{"formula": "AgMgGaSe3", "sg": "Cm, monoclinic", "xc": "G0W0 with spin-orbit coupling", "computed band gap [eV]": 1.59}
{"formula": "pyrochlore Lu2Pt2O7", "xc": "derived from HSE06, and from the study of doping limits (r2SCAN, against HSE06's band edges)", "span between the two doping limits [eV]": 4.10}
{"formula": "Sr2Pt7Al12(21-31)", "sg": "P-6, hexagonal", "case": "slab: large", "xc": "RPBE", "adsorption energy of C by RPBE [eV]": 2.342}
{"formula": "Sr3Sn2O7", "sg": "Cmcm, orthorhombic", "case": "neutral vacancy on the oxygen sublattice, O-rich", "xc": "HSE06 hybrid DFT", "formation energy [eV]": 4.44}
{"formula": "Ta3W", "sg": "Immm, orthorhombic", "case": "Ga in dilute solid solution", "xc": "r2SCAN meta-GGA", "heat of solution of Ga [eV]": -0.19, "heat of solution of Ga at saturation [eV]": 0.72, "change of volume by one atom of Ga [Å³]": -0.4}
{"formula": "triiron aluminide", "sg": "P63/mmc, hexagonal", "xc": "r2SCAN meta-GGA", "formation energy [eV per atom]": -0.14, "lab value": "Fe3Al (Fm-3m): formation enthalpy = -78 kJ/mol (assessed experimental data)"}
{"formula": "C40 TaSi2", "sg": "P6422", "case": "dilute Rh solute", "xc": "r2SCAN meta-GGA", "heat of solution of Rh on Si's site [eV]": 0.52, "heat of solution of Rh on Si's site at saturation [eV]": 2.03, "change of volume by one atom of Rh on Si's site [Å³]": 4.3, "binding energy of Rh on Si's site with a vacancy [eV]": 0.35}
{"formula": "V7Si", "sg": "I4/mmm, tetragonal", "xc": "r2SCAN meta-GGA", "formation energy [eV per atom]": -0.20}
{"formula": "In2BiTe(10-17)", "sg": "R-3m, rhombohedral", "xc": "RPBE", "remark": "relaxed again to a volume 9% larger than its try's", "adsorption energy of O by RPBE [eV]": 0.83, "adsorption energy of CO by RPBE [eV]": -0.02, "adsorption energy of O less that of CO by RPBE [eV]": 0.85}
{"formula": "cyclooctasulfur monoxide(001)", "sg": "Pca21, orthorhombic", "xc": "r2SCAN+rVV10", "surface energy [J/m²]": 0.17}
{"formula": "KSc4S6", "sg": "Cmcm, orthorhombic", "xc": "r2SCAN+rVV10", "magnetic moment [μB per atom]": 0.00}
{"formula": "BaCu2SnS4", "sg": "Ama2", "xc": "r2SCAN+rVV10", "density [g/cm³]": 4.61, "energy above competing phases [meV/atom]": -7, "cohesive energy [eV/atom]": 4.26, "lab value": "BaCu2SnS4 (trigonal, P31): density = 4.582 g/cm³ (X-ray density from lattice parameters)"}